DFT results

C9H6O3W in P2_1/m by r2SCAN+rVV10 shifted to the HSE06 gap => refractive index at 589 nm (along b) 2.07, refractive index at 589 nm (at 27° from a) 2.10, refractive index at 589 nm (at 17° from c) 2.29
Ag2Mo2O7 in P-1 by HSE06 => calculated least direct gap 3.12 eV, calculated band gap with spin-orbit coupling 3.05 eV [lab value: smallest direct gap 2.71 eV (diffuse reflectance), band gap 2.63 eV (diffuse reflectance)]
C12H12BiBr3N2 in P-1 by r2SCAN+rVV10 => electrons per atom (filled shells, Bi 6s) 2.0, band centre from the valence band top (filled shells, Bi 6s) -9.02 eV, electrons per atom (filled shells, Bi 6p) 1.7, band centre from the valence band top (filled shells, Bi 6p) -2.91 eV, electrons per atom (filled shells, Br 4p) 5.5, band centre from the valence band top (filled shells, Br 4p) -1.25 eV
hafnium dichloride (HfCl2) in P2_1/m by r2SCAN => r2SCAN gap without the coupling 0.89 eV